{"compound": "Sc₂Os₃Al", "space_group": "P6₃/mmc", "method": "DFT (PBEsol)", "average linear CTE at room temperature from full quasi-harmonic PBEsol calculations [×10⁻⁶ K⁻¹]": 8.6, "fraction of the positive thermal expansion canceled by negative-Grüneisen modes at room temperature (PBEsol) [%]": 0.0, "mismatch between the PBEsol mean linear thermal expansion coefficient over 300–1000 K and 8 × 10⁻⁶ K⁻¹ [×10⁻⁶ K⁻¹]": 0.7}
{"compound": "caesium chromium tribromide", "space_group": "C2/c", "method": "r2SCAN+rVV10", "total magnetic moment per atom [μ_B/atom]": 0.00}
{"compound": "Li₂GeTe₃", "space_group": "Cmc2₁", "method": "HSE06 hybrid DFT", "volume per atom [Å³ per atom]": 30.6}
{"compound": "cubic K2TeCl6", "space_group": "Fm-3m", "system": "gap: HSE06, wavelength: 589, thickness: 500", "method": "r2SCAN+rVV10", "calculated Kane parameter Ep for the transition across the lowest direct bandgap [eV]": 1.68}
{"compound": "Pb₂(CO₃)I₂", "space_group": "P4/mbm", "method": "r2SCAN+rVV10", "ρ_calc [g/cm3]": 6.91, "ΔE vs. competing phases [meV/atom]": 6, "E_coh [eV/atom]": 4.40}
{"compound": "In₂GeSiO₆", "space_group": "P312", "method": "HSE06 hybrid DFT", "ΔE vs. competing phases [meV/atom]": 45}
{"compound": "MoSi2-type OsAl₂", "method": "r2SCAN meta-GGA", "E_form [eV/atom]": -0.63}
{"compound": "PaPS", "space_group": "P2₁/c", "method": "r2SCAN, of the electrons alone, at long wavelengths", "Δn": 0.601, "RI": 4.131}
{"compound": "molybdenum dioxydifluoride", "space_group": "R3", "method": "r2SCAN meta-GGA", "r2SCAN-calculated ε_inf": 2.78}
{"compound": "K₃S₂", "space_group": "Immm", "method": "r2SCAN+rVV10", "ρ_calc [g/cm3]": 1.81, "ΔE vs. competing phases [meV/atom]": 65, "E_coh [eV/atom]": 2.93}
{"compound": "dicopper sulfide", "space_group": "Cmcm", "experiment": "Cu2S (P43212): volume = 15.02 Å³/atom (diffraction)", "method": "HSE06 hybrid DFT", "volume per atom [Å³ per atom]": 17.2}
{"compound": "K₂PtP₂", "space_group": "Cmcm", "method": "r2SCAN+rVV10", "volume per atom [Å³ per atom]": 26.7}
{"compound": "NaVO3", "space_group": "R3c", "experiment": "NaVO3 (monoclinic, C2/c): formation enthalpy = -1147 kJ/mol (298 K)", "method": "r2SCAN+rVV10", "E_form [eV/atom]": -2.48}
{"compound": "AlB2-type MgB2", "space_group": "P6/mmm", "experiment": "plasma energy = 6.3 eV (roughly, along c, from the spectral weight below 1.7 eV, at room temperature, by ellipsometry and reflectivity, on a single crystal)", "method": "r2SCAN meta-GGA", "phonon-limited electrical resistivity at room temperature in the lowest-resistivity direction [μΩ·cm]": 6.28, "ratio of the largest to the smallest principal resistivity": 1.04, "ρph(77 K) from Ziman's formula with r2SCAN [μΩ·cm]": 0.08, "phonon-limited (1/ρ)(dρ/dT) at room temperature from r2SCAN [% per K]": 0.64, "τ_Drude (300 K, r2SCAN) [fs]": 15.1, "r2SCAN plasma frequency [eV]": 7.10}
{"compound": "YScCl₃", "space_group": "C2/m", "method": "the learned potential PET-MAD", "energy above the crystal of the most stable alternative structure found, with both relaxed and evaluated by a machine-learned potential [meV/atom]": 86}
{"compound": "CsGaO2", "space_group": "Imma", "method": "r2SCAN meta-GGA", "E_form [eV/atom]": -1.97}
{"compound": "Na2ZnSiSe4", "space_group": "I-42m", "method": "r2SCAN meta-GGA", "ΔE vs. competing phases [meV/atom]": 38}
{"compound": "Li₂GeSe₃", "space_group": "Cmc2₁", "method": "HSE06 with spin-orbit coupling", "HSE06 spin-splitting energy ΔE at the CBM [meV]": 9, "HSE06+SOC band gap [eV]": 2.50, "HSE06 share of the spin texture along one axis near the VBM [%]": 99, "VB-edge spin splitting Δv from HSE06 [meV]": 14, "αR (VBM, HSE06) [eV Å]": 0.22, "HSE06+SOC band gap indirectness (E_dir − Eg) [eV]": 0.31}
{"compound": "TcRu2Si2", "space_group": "I4mm", "method": "anisotropic Eliashberg theory in r2SCAN", "Tc (anisotropic Eliashberg, r2SCAN) [K]": 6.0}
{"compound": "B2 YAu", "space_group": "Pm-3m", "method": "r2SCAN, from the optical spectrum", "free-carrier plasma frequency ωp [eV]": 5.55}
{"compound": "GeTaN₃", "space_group": "C2/m", "method": "r2SCAN meta-GGA", "remark": "without LO-TO splitting", "top zone-centre optical mode [1/cm]": 865}
{"compound": "ThTiBr8", "space_group": "Cm", "method": "r2SCAN+rVV10", "volume per atom [Å³ per atom]": 33.5}
{"compound": "12R-plumbous iodide", "space_group": "R3̄m", "experiment": "PbI2 (P-3m1): density = 6.16 g/cm³ (specific gravity)", "method": "rev-vdW-DF2", "ρ_calc [g/cm3]": 6.00, "ΔE vs. competing phases [meV/atom]": -634}
{"compound": "TiVH₃", "space_group": "P4/nmm", "method": "r2SCAN meta-GGA", "maximum phonon frequency ω_max at the Gamma point (no NAC) [1/cm]": 1398, "frequency of the lowest-lying optical mode [1/cm]": 170, "vibrational frequency of hydrogen moving in phase with its own copies [1/cm]": 1272}
{"compound": "baria", "space_group": "P6₃/mmc", "experiment": "BaO (NaCl type, Fm-3m): formation enthalpy = -553.5 kJ/mol (298 K)", "method": "HSE06 hybrid DFT", "E_form [eV/atom]": -2.54}
{"compound": "KAg₂AuO₂", "space_group": "Ibam", "method": "r2SCAN meta-GGA", "volume per atom [Å³ per atom]": 17.9}
{"compound": "KTaOCl₄", "space_group": "C2/m", "method": "r2SCAN meta-GGA", "calculated smallest valence-to-conduction band separation at the same k-point [eV]": 3.48}
{"compound": "perovskite InCrO₃", "method": "r2SCAN+U", "electron density-of-states effective mass [m_0]": 0.35, "smallest splitting between the lowest and next conduction bands near the conduction band minimum [eV]": 0.97, "smallest principal value of the conduction-band effective mass tensor [m_0]": 0.32, "effective electron mass mn* in the direction of largest mass [m_0]": 0.41, "interband spacing to the next-higher band at the electron band edge [eV]": 1.06, "hole DOS mass [m_0]": 3.89}
{"compound": "KAgSc₂O₄", "space_group": "P3̄m1", "method": "an optimally tuned hybrid (PBE-based, with a spin-orbit correction)", "excess of the minimum direct energy gap over Eg as predicted by the optimally tuned hybrid [eV]": 0.10}
{"compound": "Mg₃AsCl₃", "space_group": "Pm3̄m", "method": "the Wannier-Mott model (on r2SCAN's masses and permittivity)", "effective Bohr radius of the Mott-Wannier exciton [Å]": 11.0, "Wannier–Mott exciton Rydberg energy Ry* [eV]": 0.156}
{"compound": "lead zinc vanadate hydroxide", "space_group": "P2₁2₁2₁", "method": "DD-r2SCANH with spin-orbit coupling", "calculated bandgap [eV]": 4.69}
{"compound": "CaSnSe₂", "space_group": "R3̄m", "method": "a calculation of effective masses (r2SCAN on HSE06's structure, without spin-orbit coupling)", "mean hole effective mass mh* [m_0]": 0.32, "electron density-of-states effective mass [m_0]": 0.28, "smallest principal value of the conduction-band effective mass tensor [m_0]": 0.21, "effective electron mass mn* in the direction of largest mass [m_0]": 0.68, "interband spacing to the next-higher band at the electron band edge [eV]": 1.01, "hole DOS mass [m_0]": 0.30}